Computed values

crystal	space group	case	theory	remark	result	measured
Ti2Cu	I4/mmm	-	DFT-PBEsol	-	formation energy -0.1 eV per atom	formation enthalpy -24.6 kJ/mol (calorimetry)
corundum-type In2O3	R-3c	(10-11) surface, 4.6 Å film	HSE06@PBE	-	CBM depth below vacuum 4.8 eV	In2O3 (Ia-3): electron affinity 4.5 eV
ordered AgCd0.5Hg0.5AsS3	P1, No. 1	-	DFT-r2SCAN	-	hole effective mass (harmonic mean over directions) 1.073 m_e; mixing enthalpy with respect to Cc AgHgAsS3 and Cc AgCdAsS3 0.640 meV per atom	-
OsO2	P4_2/mnm, No. 136	N at the O position, 1 in 16	vdW-DF-C09	-	D(E) averaged from about 0.4 eV below to about 0.4 eV above EF 0.562 states/eV per atom	-
TiNbN2	P3m1, No. 156	-	DFT-PBE	-	mean atomic volume 13 Å3/atom	-
zinc-blende GaP	-	(110) facet, 5.8 Å film	SevenNet-l3i5 (machine-learned potential)	-	specific surface energy 0.7 J/m²	surface energy 1.9 J/m² (zinc-blende, (110) face)
Bi2Te3	R-3m	sheet, 1 layer	PBE+D3(BJ)	-	calculated band gap 1.1 eV	Bi2Te3 (rhombohedral tetradymite, R-3m): band gap 0.14 eV (film, 10 layers, 300 K, ARPES)
ordered Hf0.5Zr0.5Se2	P2_1/m, No. 11	two-dimensional crystal, 1 layer	HSE06@PBE	-	ionization potential (IP) 5.9 eV	-
GaSb	I-4m2, No. 119	(100) facet, 16.3 Å film	DFT (LDA)	-	WF 4.4 eV	GaSb (F-43m): work function 4 eV (single crystal, (100) face, p-type)
ordered Ge0.4Si0.6	R3m, No. 160	neutral Si on the Ge site (site 1 of 4), 40-atom cell, Ge-rich	DFT (LDA)	doubtful: it includes the strain energy of another functional's geometry	formation enthalpy 0.0 eV	-
InCuS2	P6_3/mmc, No. 194	(11-20) facet, 9.8 Å film	DFT-r2SCAN	-	CBM depth below vacuum 4.3 eV	InCuS2 (chalcopyrite, I-42d): electron affinity 4.04 eV
rutile SnO2	-	(100) facet, 12.1 Å film	DFT-PBE	-	calculated band gap 1.3 eV	SnO2 (P42/mnm): band gap 3.6 eV (n-type)
θ-Al2O3	-	(100) facet, 5.8 Å film	DFT-PBEsol	-	calculated minimum direct band gap 4.202 eV	bulk Al2O3 (sapphire, R-3c): band gap 8.86 eV (perpendicular orientation)
AlAs	Imm2, No. 44	neutral Al self-interstitial, under -1.6% of biaxial strain in the (110) plane, 32-atom cell, Al-rich	DFT-PBEsol	-	formation enthalpy 3.5 eV	-
ordered Sn0.5Ge0.5O2	Cmmm, No. 65	-	DFT-PBEsol	-	lattice constant a 6.451 Å; unit-cell edge length b 6.562 Å; c lattice constant 3.060 Å; volumetric mass density 6.547 g/cm^3; mean nearest-neighbor separation 1.929 Å; average nearest-neighbor distance around Ge (CN = 6) 1.924 Å	-
ordered Sc0.5Al0.5N	-	(11-20)-oriented film, about 8 Å thick ({110} on the underlying cubic axes), with B for the outermost Al	DFT-PBE	-	CBM depth below vacuum 3.0 eV	-